DFT results

1. InAlAsP [Pmm2], +1% uniaxial strain along [100]: PBE a-axis lattice constant 4.149 Å, cell length b 4.136 Å, cell parameter along the c axis 5.817 Å, crystal density 4.121 g/cm^3, mean distance to the closest neighbouring atom 2.481 Å, distance from arsenic to the closest atom in its first coordination shell 2.485 Å
2. LaNi4B4 [P42/n]: PBE a-axis lattice constant 7.335 Å, cell parameter along the c axis 3.690 Å
3. SrYCo₄C₄ [F222, no. 22], -1% (001) biaxial strain: PBEsol a-axis lattice constant 5.744 Å, cell length b 8.548 Å, cell parameter along the c axis 9.050 Å, crystal density 6.880 g/cm^3, mean distance to the closest neighbouring atom 2.049 Å, distance from carbon to the closest atom in its first coordination shell 1.870 Å
4. PtNi₃GeSi [P3m1, no. 156]: PBEsol a-axis lattice constant 3.936 Å, cell parameter along the c axis 11.18 Å, crystal density 10.45 g/cm^3, mean distance to the closest neighbouring atom 2.358 Å
5. Hf₃GeO₈ [Pmm2, no. 25], at 3 GPa: PBEsol a-axis lattice constant 3.473 Å, cell length b 6.994 Å, cell parameter along the c axis 5.204 Å, crystal density 9.669 g/cm^3, mean distance to the closest neighbouring atom 1.946 Å, distance from germanium to the closest atom in its first coordination shell 1.833 Å
6. Ga₅AlN₆ [P31m, no. 157], +1.5% (0001) biaxial strain: PBEsol a-axis lattice constant 5.571 Å, cell parameter along the c axis 5.118 Å, crystal density 5.549 g/cm^3, mean distance to the closest neighbouring atom 1.936 Å, distance from aluminum to the closest atom in its first coordination shell 1.901 Å, d_max from Al to its first coordination shell 1.911 Å
7. CaZrPd₂Pb [Cmmm, no. 65], at 1 GPa: PBEsol a-axis lattice constant 10.54 Å, cell length b 11.02 Å, cell parameter along the c axis 3.511 Å, crystal density 8.980 g/cm^3, mean distance to the closest neighbouring atom 2.790 Å, distance from lead to the closest atom in its first coordination shell 2.997 Å
8. AgCu [P4/mmm, no. 123], +3% uniaxial deformation along [001]: r2SCAN (remark: doubtful: the k-mesh, or the interpolation on it, may be too coarse) a-axis lattice constant 2.743 Å, cell parameter along the c axis 3.867 Å
9. Cu2ZnSnS4 [I-42m], +1.6% uniaxial strain along [001]: r2SCAN a-axis lattice constant 5.371 Å, cell parameter along the c axis 11.03 Å, crystal density 4.588 g/cm^3, mean distance to the closest neighbouring atom 2.324 Å, distance from sulfur to the closest atom in its first coordination shell 2.301 Å, d_max from S to its first coordination shell 2.441 Å [experimental value: unstrained Cu2ZnSnS4 (I-42m): a = 5.433, c = 10.837 Å (powder X-ray diffraction); unstrained Cu2ZnSnS4 (kesterite, I-42m): density = 4.567 g/cm³ (powder, X-ray density, X-ray diffraction)]
10. Hf₅CoSn₃ [P6₃/mcm, no. 193]: PBE a-axis lattice constant 8.613 Å, cell parameter along the c axis 5.757 Å
11. LiInO₂ (lithium indium oxide) [R-3m, no. 166], -1.5% uniaxial deformation along [0001]: PBEsol a-axis lattice constant 3.182 Å, cell parameter along the c axis 14.73 Å, crystal density 5.929 g/cm^3, mean distance to the closest neighbouring atom 2.201 Å, distance from lithium to the closest atom in its first coordination shell 2.227 Å, d_max from Li to its first coordination shell 2.227 Å
12. NaS2 [I-42d]: PBE+D3(BJ) a-axis lattice constant 9.443 Å, cell parameter along the c axis 11.53 Å, crystal density 2.251 g/cm^3, mean distance to the closest neighbouring atom 2.319 Å, minimum distance from Na to any other atom 2.764 Å [experimental value: a = 9.597, c = 11.789 Å (diffraction), density = 2.08 g/cm³]